Calculated properties

Crystal, Space group, System, measured, Method, Remark, Result
Ti2TaNbB8, #47, +3% biaxial strain in the (100) plane, -, GGA-PBE, -, "near-Fermi-level density of states (DOS, window half-width ≈ 0.4 eV) 0.272 states/eV per atom"
Ti2CN, #156, -, -, LAK, -, "near-Fermi-level density of states (DOS, window half-width ≈ 0.4 eV) 0.292 states/eV per atom"
Sr3TiMoO7, I4mm, +3% biaxial strain in the (100) plane, -, GGA-PBEsol, -, "near-Fermi-level density of states (DOS, window half-width ≈ 0.4 eV) 0.232 states/eV per atom"
Hf2Zr3VN6, #5, -, -, r2SCAN+SOC, -, "near-Fermi-level density of states (DOS, window half-width ≈ 0.4 eV) 0.361 states/eV per atom"
TiMoGe4, #13, -, -, GGA-PBEsol, -, "near-Fermi-level density of states (DOS, window half-width ≈ 0.4 eV) 0.474 states/eV per atom"
TaNb5P6, R32, at 3 GPa, -, r2SCAN meta-GGA, -, "near-Fermi-level density of states (DOS, window half-width ≈ 0.4 eV) 0.245 states/eV per atom"
NbW2MoS8, Pmm2, "+3% biaxial strain in the (010) plane, other dimensions held", -, PBE+D3(BJ), -, "near-Fermi-level density of states (DOS, window half-width ≈ 0.4 eV) 0.230 states/eV per atom; ΔE vs. the undeformed cell 25.16 meV atom⁻¹; direction-averaged in-plane stress σip (positive for tension) 7.473 GPa"
YbC6, #194, -, -, PBE+D3(BJ), -, "near-Fermi-level density of states (DOS, window half-width ≈ 0.4 eV) 0.199 states/eV per atom"
Ta3NbS7Se, #156, -3% biaxial strain in the (0001) plane, -, r2SCAN+SOC, doubtful, "near-Fermi-level density of states (DOS, window half-width ≈ 0.4 eV) 0.596 states/eV per atom"
BaPb3, #166, +1.5% shear strain between [0001] and [11-20], -, DFT-LDA, -, "near-Fermi-level density of states (DOS, window half-width ≈ 0.4 eV) 0.512 states/eV per atom"
Ta5W2C7, R-3m, +0.75% biaxial strain in the (0001) plane, -, GGA-PBE, -, "near-Fermi-level density of states (DOS, window half-width ≈ 0.4 eV) 0.370 states/eV per atom; ΔE vs. the undeformed cell 2.273 meV atom⁻¹; direction-averaged in-plane stress σip (positive for tension) 4.415 GPa"
AuInI4, #164, -, -, PBE+D3(BJ), -, "near-Fermi-level density of states (DOS, window half-width ≈ 0.4 eV) 0.810 states/eV per atom"
Sc2TaNbN4, #187, P-6m2 order with 20% unlike pairs, -, RPBE, -, "near-Fermi-level density of states (DOS, window half-width ≈ 0.4 eV) 0.297 states/eV per atom"
ordered Ta0.25Nb0.75Co3, #25, -3.6% uniaxial strain along [010], -, r2SCAN meta-GGA, -, "near-Fermi-level density of states (DOS, window half-width ≈ 0.4 eV) 0.885 states/eV per atom; ΔE vs. the undeformed cell 18.90 meV atom⁻¹; σ (uniaxial, tension positive) -14.66 GPa"
In3Al3N4P2, #156, at 3 GPa, -, DFT-LDA, -, "near-Fermi-level density of states (DOS, window half-width ≈ 0.4 eV) 0.092 states/eV per atom"
Cr2As, #129, "+2% biaxial strain in the (001) plane, other dimensions held", "unstrained Cr2As (P4/nmm): ordered moment 0.4 μB (for Cr, neutron diffraction)", GGA-PBE, doubtful, "near-Fermi-level density of states (DOS, window half-width ≈ 0.4 eV) 0.973 states/eV per atom; maximum local spin moment 1.598 Bohr magnetons"
Ba3TaTi2O9, #123, -, -, GGA-PBE, -, "near-Fermi-level density of states (DOS, window half-width ≈ 0.4 eV) 0.189 states/eV per atom; maximum local spin moment 0.233 Bohr magnetons"
TiMn2, #194, -, -, DFT-LDA, -, "near-Fermi-level density of states (DOS, window half-width ≈ 0.4 eV) 1.262 states/eV per atom"
Co2CrFe3O8, #166, +1.5% biaxial strain in the (0001) plane, -, GGA-PBE, -, "near-Fermi-level density of states (DOS, window half-width ≈ 0.4 eV) 0.752 states/eV per atom; electron spin polarization in an energy window around EF -9.46 %; maximum local spin moment 3.556 Bohr magnetons; ΔE vs. the undeformed cell 3.501 meV atom⁻¹; direction-averaged in-plane stress σip (positive for tension) 3.798 GPa"
Mo3ReS8, #187, +2% biaxial strain in the (0001) plane, -, PBE+D3(BJ), doubtful, "near-Fermi-level density of states (DOS, window half-width ≈ 0.4 eV) 0.269 states/eV per atom; electron spin polarization in an energy window around EF 18.52 %; maximum local spin moment 0.423 Bohr magnetons"
Hf8Al2C3N3, #156, -, -, GGA-PBE, -, "near-Fermi-level density of states (DOS, window half-width ≈ 0.4 eV) 0.317 states/eV per atom"
Hf4ZrNbN6, #156, -1.5% biaxial strain in the (0001) plane, -, SCAN, -, "near-Fermi-level density of states (DOS, window half-width ≈ 0.4 eV) 0.300 states/eV per atom"
Chevrel phase Mo6InS8, -, "-2.25% biaxial strain in the (0001) plane, other dimensions held", -, GGA-PBEsol, doubtful, "near-Fermi-level density of states (DOS, window half-width ≈ 0.4 eV) 0.479 states/eV per atom"
TaSiC2, #156, -, -, GGA-PBEsol, -, "near-Fermi-level density of states (DOS, window half-width ≈ 0.4 eV) 0.287 states/eV per atom"